DFT results

Formula  Symmetry  Case  Functional  Remark  Result  experimental value
PbWS2Se2  Cm  -  DFT-r2SCAN  doubtful: it includes the strain energy of another functional's geometry  formation energy -0.4 eV per atom  -
yttrium ruthenium silicide (YRu2Si2)  I4/mmm  at 8 GPa  DFT (LDA)  -  computed band gap 0.0 eV  -
PbZrO3  P4mm  on the lattice of PbTiO3  DFT-PBEsol  -  elastic constant C44 48.99 GPa; Poisson's ratio (Hill average) 0.363; longitudinal speed of sound in a polycrystal 5.779 km/s; transverse speed of sound in a polycrystal 2.681 km/s; elastic Debye temperature 386.4 K  -
vacancy-ordered double perovskite rubidium hexachlorotellurate  -  -1.2% biaxial strain in the (001) plane  DFT-PBE  -  density 2.936 g/cm³; mean distance to the nearest neighbour 2.812 Å; shortest distance from Te to its first shell of neighbours 2.561 Å; longest distance from Te to its first shell of neighbours 2.568 Å; strain normal to the (001) plane 1.092 %  unstrained Rb2TeCl6 (Fm-3m): density 3.16 g/cm³
Mg3Zn3S5Se  P3m1  -2.25% uniaxial strain along [11-20], other dimensions held  PET-MAD-S 1.6 (machine-learned potential)  -  energy relative to the unstrained cell 3.484 meV/atom; uniaxial stress, positive in tension -2.340 GPa  -
marcasite-type ruthenium diarsenide  -  at 4 GPa  MACE-MPA-0 (machine-learned potential)  -  volume 17 Å³ per atom  RuAs2 (Pnnm) at ambient pressure: volume 16.61 Å³/atom (diffraction)
Fe3Al4Sn6  P63/mmc  -  DFT-PBE  -  largest spin moment on one atom 1.260 μB  -
Zr2N2O  Cc  -  DFT-PBEsol  -  volume 13 Å³ per atom  -
GaAl2PAs2  P3m1  +0.75% uniaxial strain along [0001]  DFT-PBE  -  lattice constant a 3.995 Å; lattice constant c 9.880 Å; density 3.703 g/cm³; mean distance to the nearest neighbour 2.438 Å; shortest distance from As to its first shell of neighbours 2.463 Å; longest distance from As to its first shell of neighbours 2.495 Å  -
SnSiO4  P2  +1.6% biaxial strain in the (010) plane  DFT-r2SCAN  -  hole mass (harmonic mean over directions) 5.131 m_e  -
tungsten carbide  R3m  -3.6% biaxial strain in the (0001) plane, other dimensions held  rev-vdW-DF2  -  mean distance to the nearest neighbour 2.141 Å; shortest distance from C to its first shell of neighbours 2.127 Å; longest distance from C to its first shell of neighbours 2.165 Å  -
cadmium mercury sulfide (Cd4HgS5)  Imm2  -  r2SCAN+rVV10  -  volume 25 Å³ per atom  -
lead selenide  Fm-3m  on the lattice of PbS  RPBE  -  shear modulus (Hill average) 31.17 GPa; Young's modulus (Hill average) 80.57 GPa; elastic constant C11 161.3 GPa; elastic constant C12 16.33 GPa; elastic constant C44 16.27 GPa; Poisson's ratio (Hill average) 0.292  unstrained PbSe (Fm-3m): shear modulus 26.2 GPa (isotropic average of measured elastic constants), Young's modulus 64.3 GPa (polycrystal, resonant ultrasound spectroscopy), C11 124 GPa (300 K), C44 15.91 GPa (298 K), Poisson's ratio 0.29 (300 K, from measured sound speeds, ultrasonic pulse-echo); unstrained PbSe (rock salt, Fm-3m): C12 19.8 GPa (195.8 K)
chalcopyrite MgSnAs2  -  -  DFT-PBE  -  computed smallest direct gap 0.547 eV  -
lanthanum lutetium aluminum oxide (LaLuAl2O6)  R32  +2.4% biaxial strain in the (0001) plane, other dimensions held  DFT-PBEsol  doubtful  energy relative to the unstrained cell 17.95 meV/atom  -
CuVSSe  Pmm2  +1% biaxial strain in the (001) plane, other dimensions held  DFT-PBEsol  -  mean distance to the nearest neighbour 2.307 Å; shortest distance from Se to its first shell of neighbours 2.424 Å; longest distance from Se to its first shell of neighbours 2.437 Å  -
Bi4SeTe5  -  2D slab, +3.6% uniaxial strain in its plane, at right angles to a shortest lattice vector  DFT-PBEsol  -  ionization energy 5.4 eV  -
orthorhombic zinc silicon nitride  Pna21  -  DFT-PBE  -  hole mass (harmonic mean over directions) 1.186 m_e  -
GeSi3O8  Immm  -  DFT-r2SCAN  -  electron effective mass 0.44 electron masses  -
CaCdO2  P4/mmm  on the lattice of CaCuO2  DFT (LDA)  -  density of states within about 0.2 eV of the Fermi level 0.132 states/eV per atom  -
InGaNSb  P3m1  -3% biaxial strain in the (0001) plane, other dimensions held  DFT-PBEsol  -  density of states within about 0.2 eV of the Fermi level 0.250 states/eV per atom; mean in-plane stress, positive in tension -5.415 GPa  -
SnSi11  C222  +0.75% biaxial strain in the (001) plane  PET-MAD-S 1.6 (machine-learned potential)  -  volume 17 Å³ per atom  -
cobalt zirconium platinum germanide (Co6ZrPtGe5)  P-6m2  -  DFT-PBE  -  formation energy -0.2 eV per atom  -
tungsten disulfide  P63/mmc  +4.5% biaxial strain in the (0001) plane  PBE+D3(BJ)  -  strain normal to the (0001) plane -1.372 %  -
ScInO3  Cc  -  MACE-MPA-0 (machine-learned potential)  -  volume 12 Å³ per atom  -
3C-SiC  F-43m  -  PBEsol0  -  computed band gap 3.0 eV  band gap 2.39 eV (cubic, 300 K)
EuCu9Si4  I4/mcm  -  PBE+U  -  formation energy -0.2 eV per atom  -
α-quartz SiO2  P3221  -  DFT-r2SCAN  doubtful: it includes the strain energy of another functional's geometry  energy relative to the Fddd structure -13.28 meV/atom  -
Ba2SnPbO6  Fm-3m  +2% biaxial strain in the (001) plane  DFT-PBE  -  lowest optical phonon at the zone centre (negative if imaginary) -142.8 cm⁻¹  -
Hg5SeTe4  Cm  -0.5% biaxial strain in the (001) plane  DFT-PBEsol  -  longest distance from Hg to its first shell of neighbours 2.823 Å; strain normal to the (001) plane 0.621 %  -
cadmium mercury sulfide (Cd7HgS8)  Cm  -  DFT-PBEsol  -  formation energy -0.6 eV per atom  -
AlB7N8  Imm2  at 3 GPa  MACE-MPA-0+D3(BJ) (machine-learned potential)  -  volume 9 Å³ per atom  -